First-principles data

| Compound | Symmetry | Case | Functional | EA [eV] | experiment |
|---|---|---|---|---|---|
| monoclinic C8H14N2O9Sr | C2/c | (20-1) surface plane, outermost layer 2 H (out of H2O), subsurface HO2, from the bulk band edges | HSE06 hybrid DFT | 1.19 | - |
| monoclinic Ba2LaAg5S6 | C2/m | (31-1) surface plane, outermost layer S, subsurface Ag, from the bulk band edges | r2SCAN meta-GGA | 3.06 | - |
| monoclinic BaCr(PO4)2 | C2/m | (001) surface plane, outermost layer a half layer of Ba, subsurface O, from the bulk band edges | HSE06 hybrid DFT | 2.90 | - |
| monoclinic BaMn(PO4)F2 | P21/c | (12-1) surface plane, outermost layer F, subsurface F (out of OF), O, 2 Mn and O, from the bulk band edges | r²SCAN+U | 5.06 | - |
| Sr6SnO8 | Fm-3m | (100) surface, ending in Sr2SnO4 over O, from the bulk band edges | r2SCAN meta-GGA | 1.62 | - |
| monoclinic Ag2Pd(NO2)4 | P21/c | (010) surface plane, outermost layer Ag, subsurface O (out of NO2), O, NO (out of NO2), N, O and Pd, from the bulk band edges | r2SCAN meta-GGA | 2.98 | - |
| rhombohedral Ba2Ti7O16 | R-3 | (11-23) surface plane, outermost layer 2 O, subsurface 3 O, from the bulk band edges | r2SCAN meta-GGA | 3.30 | - |
| stannite-type CZTS | - | (110) surface plane, outermost layer ZnSnS2, subsurface Cu2S2, from the bulk band edges | HSE06 hybrid DFT | 4.52 | - |
| diamond cubic silicon | Fd-3m | (100) surface plane, outermost layer Si, subsurface Si, from the bulk band edges | r2SCAN meta-GGA | 4.37 | electron affinity = 3.83 eV ((100) face, angle-resolved UPS) |
| orthorhombic Ba2CuF6 | Cmce | (110) surface plane, outermost layer F, subsurface Ba, from the bulk band edges | HSE06 hybrid DFT | 2.47 | - |
| triclinic In2O(PO4) | P-1 | (001) surface plane, outermost layer O, subsurface In, from the bulk band edges | HSE06 hybrid DFT | 3.51 | - |
| hexagonal Ba3Ta6Si4O26 | P-62m | (10-10) surface plane, outermost layer 2 O, subsurface Ba, from the bulk band edges | r2SCAN meta-GGA | 4.06 | - |
| monoclinic Na2BeGeO4 | P21/c | (102) surface plane, outermost layer NaO, subsurface Na, from the bulk band edges | HSE06 hybrid DFT | 1.09 | - |
| monoclinic BaPt(PO4)2 | C2/m | (11-2) surface plane, outermost layer O, subsurface O and O, from the bulk band edges | r2SCAN meta-GGA | 4.94 | - |
| C9H10AgNO2 | P21 | (012) surface, ending in H (out of CNH3) over H, C (out of CH2), C, 2 H, H (out of CH4), C, OH, ONH, half a plane of C, Ag2C2 (out of Ag2C3H2), C2O, CH, CNH2 (out of CNH3) and 2 H, from the bulk band edges | HSE06 hybrid DFT | 1.07 | - |
| AlCrSbO6 | P42nm | (110) surface, ending in 3 O over Al2Cr2Sb2O6, from the bulk band edges | r²SCAN+U | 6.50 | - |
| triclinic ZnMoO4 (zinc molybdate) | P-1 | (01-1) surface plane, outermost layer O, subsurface 2 O, from the bulk band edges | HSE06 hybrid DFT | 3.31 | - |
| Ca3AlN3 | P21/c | (001) surface, ending in Ca over N, from the bulk band edges | HSE06 hybrid DFT | -0.59 | - |
| triclinic AgTiF6 | P-1 | (001) surface plane, outermost layer a half layer of Ag, subsurface 2 F, from the bulk band edges | r2SCAN meta-GGA | 8.23 | - |
| tetragonal ordered In0.75Al0.25Sb | I-42m | (001) surface plane, outermost layer a half layer of In, subsurface 2 Sb, from the bulk band edges | HSE06 hybrid DFT | 3.83 | - |
| orthorhombic K3NbS4 | Pnma | (001) surface plane, outermost layer S, subsurface 2 K, from the bulk band edges | r²SCAN+rVV10 | 1.50 | - |
| Ag2GaAlS4 | I-4 | (110) surface, ending in S over AgAl, from the bulk band edges | HSE06 hybrid DFT | 4.02 | - |
| monoclinic AuSbTe | C2/c | (010) surface plane, outermost layer AuSb, subsurface Te, from the bulk band edges | HSE06 hybrid DFT | 4.46 | - |
| tetragonal SrZnSbF | P4/nmm | (101) surface plane, outermost layer Sb, subsurface ZnF, from the bulk band edges | r2SCAN meta-GGA | 4.04 | - |